formula	space group	case	functional	result	experiment
Al2BiSb	No. 122	-	DFT-HSE06	calculated direct band gap 1.27 eV	-
B6MoW2	No. 63	-	DFT-r2SCAN	modulus of rigidity (G) 265 GPa; Young's modulus E 620 GPa	-
Nb7NiSc2	No. 123	-	DFT-r2SCAN	crystal density 7.33 g/cm^3; energy above the convex hull of competing phases 74 meV/atom; atomisation energy per atom 5.80 eV atom⁻¹; density of states at the Fermi level 1.28 per eV per atom	-
magnesium thioaluminate	No. 166	-	DFT-HSE06	calculated direct band gap 3.10 eV	MgAl2S4 (Pnma): band gap = 4.33 eV (single crystal, 13 K, optical absorption)
In2S4Te	No. 87	-	G₀W₀@r2SCAN (with r2SCAN's spin-orbit coupling added)	minimum vertical band gap from one-shot GW with spin-orbit coupling 2.96 eV; calculated minimum direct gap minus fundamental gap from G0W0 with spin-orbit coupling 0.31 eV	-
Ba3Bi6CaMg5	No. 157	(11-21) facet	DFT-r2SCAN	surface formation energy 0.36 J/m^2	-
CaCl2SSn	No. 44	-	r2SCAN+rVV10	crystal density 3.02 g/cm^3; energy above the convex hull of competing phases 203 meV/atom; atomisation energy per atom 3.97 eV atom⁻¹	-
Cu2Ta2Nb2O11	C2/c	temperature: 300	Boltzmann equation in r2SCAN+U	κl,avg at T = 300 K from r²SCAN+U 2.55 W/(m·K); mode-averaged phonon linewidth normalized by frequency at 300 K in r2SCAN with a Hubbard U correction 2.8 %; relative contribution of phonon coherences to the lattice thermal conductivity at 300 K (BTE, r2SCAN+U) 26.87 %	-